r2SCAN+SOC predicts that tetragonal Mo2Ag2Cu (I4mm, tetragonal) (at 4 GPa) has a near-Fermi-level density of states (DOS, window half-width ≈ 0.2 eV) of 0.635 states/eV per atom.

PBEsol gives ilmenite-type MgGeO3 (R-3, rhombohedral) an E_f of -2.22 eV/atom. When MgGeO3 (phase not stated) is measured, the formation enthalpy is -1208.3 kJ/mol (298 K).

PBEsol gives AgLiCdSiS4 (I-4) a hole conductivity effective mass (directional harmonic mean) of 1.080 m_0, a GH of 18.98 GPa, an aggregate Young's modulus Y (VRH) of 51.00 GPa, a C11 of 74.90 GPa and a C12 of 51.46 GPa.

PBEsol gives PtAuIn (Imma) a lowest zone-centre optic mode frequency (negative when imaginary) of 36.76 1/cm.

r2SCAN gives monoclinic Ag2CdSnSTe3 (Cm, monoclinic) a shortest bond length from S to its first coordination sphere of 2.468 Å and a distance from sulfur to the furthest atom in its first coordination sphere of 2.604 Å.

LDA predicts that hexagonal La2Ni3Ga (P-6m2, hexagonal) has a volume of 18.9 Å^3/atom.

optB88-vdW gives trigonal MoAlGe (P3_212, trigonal) a volume of 15.2 Å^3/atom.

PBEsol predicts that RhNiMg2 (P4/mmm) has a near-Fermi-level density of states (DOS, window half-width ≈ 0.4 eV) of 0.520 states/eV per atom.

r2SCAN predicts that cubic MgYCo4 (F-43m, cubic) has a near-Fermi-level density of states (DOS, window half-width ≈ 0.2 eV) of 1.049 states/eV per atom, a spin polarisation of the electronic states near the Fermi level of -62.61 %, a C11 of 75.88 GPa, a C12 of 143.0 GPa, a C44 of -10.56 GPa and a largest atomic spin magnetic moment of 1.700 μ_B. Experiment gives it an ordered moment of 1 μB (for Co, spontaneous magnetization per Co atom).

PBEsol gives cubic Ca4PoTe3 (Pm-3m, cubic) a calculated VBM–CBM gap of 1.32 eV.

PET-MAD-S 1.6 (machine-learned potential) gives tetragonal Li2TlAsS4 (I-42m, tetragonal) a lowest zone-centre optic mode frequency (negative when imaginary) of 49.74 1/cm.

LDA gives tetragonal CsNaCdSe2 (I-4m2, tetragonal) (remark: without LO-TO splitting) an ω_max(Γ) of 250 1/cm.